Calculations on Sr₃PbS₄ [P4/mmm] with HSE yield an electron effective mass of 0.22 m_0.
Calculations on GeS2 [I-42d] (+3% biaxial strain in the (001) plane) with HSE yield a mean atomic volume of 25.4 Å³/atom. In the lab, unstrained GeS2 (I-42d) shows a volume of 22.88 Å³/atom (diffraction).
With N12, we obtain for Be₂Si₂P₃As [C2] a mean atomic volume of 16.5 Å³/atom.
With HSE, we obtain for Sr₂YScNi₄Zn₂ [C222] (cell parameters taken from Sr₂YScPt₄Zn₂) a calculated E_gap of 0.00 eV.
With TM, we obtain for MgZr₃C [Pm3̄m] a formation energy from the elements of -0.40 eV per atom.
Calculations on AuPt2 [P-3m1] with LAK yield a density of electronic states g(E) within roughly 0.2 eV on either side of the Fermi level of 1.165 states/eV per atom and a Fermi velocity averaged over the Fermi surface of 4.139 10⁵ m/s.
Calculations on ZrCu2Sn [Fm-3m] with PBEsol+SOC yield a single-crystal elastic constant C44 of 44.95 GPa, a ν_H of 0.388, an isotropic aggregate V_P of 4.462 km s⁻¹, an aggregate shear-wave velocity V_S of 1.909 km s⁻¹ and a Θ_D (elastic) of 254.3 K.
With HSE, we obtain for MgZrN₂ [R3̄m] a calculated E_gap of 2.08 eV.
With SCAN, we obtain for Sc₂TeS [P6₃/mmc] (-3.6% (0001) biaxial strain, out-of-plane dimension fixed) a density of electronic states g(E) within roughly 0.2 eV on either side of the Fermi level of 0.279 states/eV per atom, a strain-induced change in total energy of 36.04 meV atom⁻¹ and an average of the two in-plane principal stresses (tension taken as positive) of -7.517 GPa.
Calculations on W2SiC [Imm2] with r²SCAN yield a crystallographic density D_x of 13.25 g/cm^3, an average distance from each atom to its closest neighbor of 2.275 Å, a mean interatomic distance between carbon and its 6 nearest neighbouring atoms of 2.341 Å and a mean interatomic distance between silicon and its 6 nearest neighbouring atoms of 2.446 Å.
With r²SCAN, we obtain for BaSrPF [P4/nmm] a crystallographic density D_x of 4.099 g/cm^3, an average distance from each atom to its closest neighbor of 2.848 Å, a unit cell dimension a of 5.152 Å, a lattice parameter c of 8.392 Å and an average distance from the P site to its 4 nearest neighbors of 3.020 Å.
Calculations on MgCd₅Te₆ [Pm] with PBEsol+D3(BJ) yield a mixing enthalpy with respect to R3m MgTe and R3m CdTe of 1.473 meV atom⁻¹.
Calculations on Ag₃As₁₁ [Cm] (ε_biax = +2% in the (001) plane) with HSE yield a lowest Γ-point phonon frequency excluding acoustic modes (imaginary reported as negative) of 36.54 cm⁻¹.
Calculations on YNiB₂ [Amm2] (+2.25% axial strain along [100] at fixed cross-section) with LDA yield a density of electronic states g(E) within roughly 0.2 eV on either side of the Fermi level of 0.638 states/eV per atom and a Fermi velocity averaged over the Fermi surface of 2.586 10⁵ m/s.
With GGA-PBEsol, we obtain for Al₄N₃Sb [Cm] a density of electronic states g(E) within roughly 0.2 eV on either side of the Fermi level of 0.241 states/eV per atom.
With r²SCAN, we obtain for TiNi₂ [Cmcm] (+2% axial strain along [010] at fixed cross-section) (remark: without LO-TO splitting) a maximum zone-center phonon frequency (no LO-TO splitting) of 276 cm⁻¹.